With r²SCAN, we obtain for monoclinic BaCO3 in P21/m, No. 11 (remark: without LO-TO splitting) a highest-frequency Γ mode without LO–TO splitting of 1442 1/cm. Experiment gives BaCO3 (Pnma) a highest zone-centre phonon of 1520 cm⁻¹ (unpolarised Raman).
Calculations on MgPbC4N4S4 in I-4 with GGA-PBEsol (remark: without LO-TO splitting) yield a highest-frequency Γ mode without LO–TO splitting of 2144 1/cm.
With HSE, we obtain for Ge5Si2C in Cmm2 (remark: without LO-TO splitting) a highest-frequency Γ mode without LO–TO splitting of 604 1/cm.
With PET-MAD-S 1.6 (machine-learned potential), we obtain for rhombohedral Ba2Mg3Ge in R-3m, No. 166 (remark: without LO-TO splitting) a highest-frequency Γ mode without LO–TO splitting of 279 1/cm.
With MACE-MPA-0 (machine-learned potential), we obtain for orthorhombic Sb2Te2Se in Immm, No. 71 (remark: without LO-TO splitting) a highest-frequency Γ mode without LO–TO splitting of 147 1/cm. When Sb2Te2Se (rhombohedral tetradymite-type, R-3m) is measured, the highest zone-centre phonon is 168 cm⁻¹ (300 K, polarised micro-Raman).
With r²SCAN, we obtain for tetragonal Ta2CrIr in P4/mmm, No. 123 (pressurized to 4 GPa) (remark: without LO-TO splitting) a highest-frequency Γ mode without LO–TO splitting of 288 1/cm.
Calculations on orthorhombic TiSe2 in Pbcn, No. 60 (-2.4% (001) biaxial strain) with GGA-PBEsol (remark: without LO-TO splitting) yield a highest-frequency Γ mode without LO–TO splitting of 327 1/cm.
With GGA-PBEsol, we obtain for rhombohedral CaGeIn4Se8 in R3m, No. 160 (remark: without LO-TO splitting) a highest-frequency Γ mode without LO–TO splitting of 245 1/cm.
With GGA-PBEsol, we obtain for Ta2WNb in F-43m (remark: without LO-TO splitting) a highest-frequency Γ mode without LO–TO splitting of 217 1/cm.
With GGA-PBEsol, we obtain for orthorhombic SrY2O4 in Cmcm, No. 63 (remark: without LO-TO splitting) a highest-frequency Γ mode without LO–TO splitting of 592 1/cm.
With HISS, we obtain for tetragonal SrMgZnGa2 in I-4m2, No. 119 (+1.5% (110) biaxial strain) (remark: without LO-TO splitting) a highest-frequency Γ mode without LO–TO splitting of 234 1/cm.
With HSE, we obtain for orthorhombic PbSi4C in Imm2, No. 44 (uniaxial strain ε = -3.6% along [010]) (remark: without LO-TO splitting) a highest-frequency Γ mode without LO–TO splitting of 657 1/cm.
With DFT-LDA, we obtain for hexagonal GaS (remark: without LO-TO splitting) a highest-frequency Γ mode without LO–TO splitting of 375 1/cm. In experiments on GaS (P63/mmc), the highest zone-centre phonon is 359.9 cm⁻¹ (β, 298 K, A1g mode, Raman).
With MACE-MPA-0 (machine-learned potential), we obtain for Sr2Sc2O5 in C2/m (remark: without LO-TO splitting) a highest-frequency Γ mode without LO–TO splitting of 573 1/cm.
Calculations on monoclinic Cd3ZnS3Te in Pm, No. 6 (+0.5% (010) biaxial strain) with GGA-PBEsol (remark: without LO-TO splitting) yield a highest-frequency Γ mode without LO–TO splitting of 299 1/cm.
Calculations on hexagonal YNi2In in P63/mmc, No. 194 with GGA-PBEsol (remark: without LO-TO splitting) yield a highest-frequency Γ mode without LO–TO splitting of 210 1/cm.
Calculations on monoclinic Na2CaHfTe4 in P2/m, No. 10 (pressurized to 6 GPa) with r²SCAN (remark: without LO-TO splitting) yield a highest-frequency Γ mode without LO–TO splitting of 244 1/cm.
Calculations on orthorhombic WMoIrCo in Pmmm, No. 47 (+1.2% (001) biaxial strain) with PET-OMat-S (machine-learned potential) (remark: without LO-TO splitting) yield a highest-frequency Γ mode without LO–TO splitting of 201 1/cm.
With GGA-PBEsol, we obtain for SnGe6Si in P3m1 (at 1 GPa) (remark: without LO-TO splitting) a highest-frequency Γ mode without LO–TO splitting of 365 1/cm.
With PET-MAD-S 1.6+D3(BJ) (machine-learned potential), we obtain for trigonal Mg2Ga2Se5 in P-3m1, No. 164 (remark: without LO-TO splitting) a highest-frequency Γ mode without LO–TO splitting of 344 1/cm.
With PET-OMat-S (machine-learned potential), we obtain for orthorhombic Cu2GeSe3 (-1% (010) biaxial strain) (remark: without LO-TO splitting) a highest-frequency Γ mode without LO–TO splitting of 253 1/cm.
Calculations on tetragonal CuAuSn in I4mm, No. 107 with SevenNet-0 (machine-learned potential) (remark: without LO-TO splitting) yield a highest-frequency Γ mode without LO–TO splitting of 157 1/cm.
Calculations on laurite (RuS2) (pressurized to 9 GPa) with r²SCAN (remark: without LO-TO splitting) yield a highest-frequency Γ mode without LO–TO splitting of 459 1/cm.
Calculations on monoclinic AuAgIn2 in Pm, No. 6 with GGA-PBEsol (remark: doubtful: it relaxed to a cell whose proportions differ from the given one's by over 8%; without LO-TO splitting) yield a highest-frequency Γ mode without LO–TO splitting of 154 1/cm.
Calculations on orthorhombic InGaAl3P5 in Imm2, No. 44 with GGA-PBEsol (remark: without LO-TO splitting) yield a highest-frequency Γ mode without LO–TO splitting of 460 1/cm.
With SevenNet-0 (machine-learned potential), we obtain for hexagonal BaPdO3 in P63mc, No. 186 (remark: without LO-TO splitting) a highest-frequency Γ mode without LO–TO splitting of 613 1/cm.
With Stillinger-Weber (force field), we obtain for Zn8S3SeTe4 in P3m1 (remark: without LO-TO splitting) a highest-frequency Γ mode without LO–TO splitting of 416 1/cm.
Calculations on tetragonal ordered HgS0.2Se0.8 in I-4m2, No. 119 with Stillinger-Weber (force field) (remark: without LO-TO splitting) yield a highest-frequency Γ mode without LO–TO splitting of 336 1/cm.
With r²SCAN, we obtain for tetragonal YAsTe in P4/nmm, No. 129 (pressurized to 1.5 GPa) (remark: without LO-TO splitting) a highest-frequency Γ mode without LO–TO splitting of 191 1/cm.
With PET-OMAD-S (machine-learned potential), we obtain for orthorhombic Sc2TiN in Immm, No. 71 (remark: without LO-TO splitting) a highest-frequency Γ mode without LO–TO splitting of 580 1/cm.
With GGA-PBEsol, we obtain for hexagonal CaCdAsH in P63mc, No. 186 (uniaxial strain ε = +0.5% along [11-20]) (remark: without LO-TO splitting) a highest-frequency Γ mode without LO–TO splitting of 1330 1/cm.
With GGA-PBEsol, we obtain for tetragonal Sc2InAl2N5 in I4mm, No. 107 (remark: without LO-TO splitting) a highest-frequency Γ mode without LO–TO splitting of 779 1/cm.